Computed values

- In5GaP6 in Cm: r²SCAN (remark: doubtful: it includes the strain energy of another functional's geometry) E_f -0.39 eV/atom
- Mg3CdZn2Te6 in P3m1: MACE-MPA-0+D3(BJ) (machine-learned potential) E_f -0.57 eV/atom
- cinnabar (HgS), (0001) plane strained biaxially by -2%: PET-OMat-S+D3(BJ) (machine-learned potential) V/N 23.1 Å³ per atom [experiment: unstrained HgS (P3221): volume 23.55 Å³/atom (diffraction)]
- ordered Ge0.9Si0.1 in No. 44: PBE+rVV10L (remark: doubtful: the gap is so narrow that the bands may be inverted) average electron effective mass 0.11 m_e
- Na6MgO4 in No. 186: GGA-PBE E_f -1.46 eV/atom
- ZnGeSi2O7 in No. 5: LDA (remark: doubtful: it includes the strain energy of another functional's geometry) E_f -2.56 eV/atom
- PbSi4C5 in No. 156: GGA-PBEsol mass per unit volume 5.383 g/cm3, average nearest-neighbour interatomic distance 1.905 angstrom, unit-cell edge length a 3.195 angstrom, length of lattice vector c 13.25 angstrom, mean distance d_avg of the 4 nearest atoms from the Pb site 2.167 angstrom
- MgZn4S4Se in No. 160, +1.5% uniaxial deformation along [1-100]: LDA directionally averaged hole effective mass (harmonic mean) 0.389 m_e, strain energy 1.124 meV per atom, σ (uniaxial, tension positive) 1.303 GPa
- ordered Mg0.75Zn0.25F2 in No. 44: SevenNet-l3i5 (machine-learned potential) E_f -3.27 eV/atom
- KNaI2 in R-3m: GGA-PBE directionally averaged hole effective mass (harmonic mean) 0.923 m_e
- BrF3 in No. 36, (001) plane strained biaxially by +0.5%: r2SCAN+D3(BJ) average electron effective mass 1.48 m_e
- Cu2Si in P63/mmc, at 6 GPa: r2SCAN+rVV10 density of states within about 0.2 eV of the Fermi energy 0.263 states/eV per atom
- ZnCdSn2O6 in No. 146: r²SCAN (remark: doubtful: it includes the strain energy of another functional's geometry) E_f -1.70 eV/atom
- TaSbO5 in No. 63: GGA-PBE theoretical bandgap 1.46 eV
- Sn8S3Se3Te2 in Pm, +1.5% uniaxial strain along [100]: rev-vdW-DF2 longest Se bond length in the first coordination shell 2.820 angstrom, strain averaged over the two transverse directions -0.455 %
- PdNi3Si2 in No. 164: WC density of states within about 0.2 eV of the Fermi energy 0.554 states/eV per atom
- CePrH4 in No. 166: GGA-PBE density of states within about 0.2 eV of the Fermi energy 2.609 states/eV per atom, near-EF spin polarization 43.58 %, maximum spin magnetic moment on a single atom 2.124 μ_B
- B32 LiCd: PBEsol+D3(BJ) (remark: without LO-TO splitting) top zone-centre optical mode 367 cm-1
- Pt3RuSiGe3 in No. 6: PET-OMat-S (machine-learned potential) E_f -0.48 eV/atom
- BaPbO3 in Imma, +1.6% biaxial strain in the (001) plane: HSE06@PBE (remark: doubtful: the step to a band edge, which was taken from another method's bands, may not hold here) theoretical bandgap 0.35 eV
- TiCoNiAl in Pmmm: MACE-MPA-0 (machine-learned potential) (remark: doubtful: it relaxed to a cell whose proportions differ from the given one's by over 8%) E_f -0.52 eV/atom
- Zr3Ti3In2C2 in P-4m2, +0.75% biaxial strain in the (001) plane: MACE-MPA-0 (machine-learned potential) V/N 17.4 Å³ per atom
- Sc2MgHfO6 in No. 148, 3 GPa: GGA-PBEsol unit-cell edge length a 5.289 angstrom, length of lattice vector c 14.55 angstrom, mass per unit volume 5.491 g/cm3, average nearest-neighbour interatomic distance 2.026 angstrom, mean distance d_avg of the 6 nearest atoms from the Mg site 2.095 angstrom
- HfW3S4O4 in No. 65, (001) plane strained biaxially by +1.5%: optB88-vdW density of states within about 0.4 eV of the Fermi energy 0.399 states/eV per atom
- NaZnHBr2 in No. 47, 5 GPa: HSE06@PBE theoretical bandgap 2.59 eV
- rutile RuO2, +0.5% uniaxial deformation along [001]: GGA-PBEsol density of states within about 0.2 eV of the Fermi energy 0.553 states/eV per atom, strain energy 0.329 meV per atom, σ (uniaxial, tension positive) 2.080 GPa
- Y6InC2Pb in P4/mmm: PET-OMAD-S (machine-learned potential) V/N 23.0 Å³ per atom
- HfZrTi2O8 in No. 6: GGA-PBE (remark: doubtful) directionally averaged hole effective mass (harmonic mean) 2.748 m_e
- Pb3ZrTi2O9 in No. 99: r²SCAN (remark: doubtful: it includes the strain energy of another functional's geometry) E_f -2.63 eV/atom
- ordered Sn0.5Ge0.5S in No. 8: GGA-PBE E_f -0.30 eV/atom
- chalcopyrite InGaP2 in I-42d, +3% biaxial strain in the (001) plane: HSE06@PBE theoretical min. direct gap 1.518 eV [experiment: unstrained Ga0.5In0.5P (alloy, F-43m): band gap 1.9 eV (298 K, direct, random alloy (disordered Ga/In))]
- ordered Ga0.5Al0.5Sb in No. 156: GGA-PBE theoretical min. direct gap 0.189 eV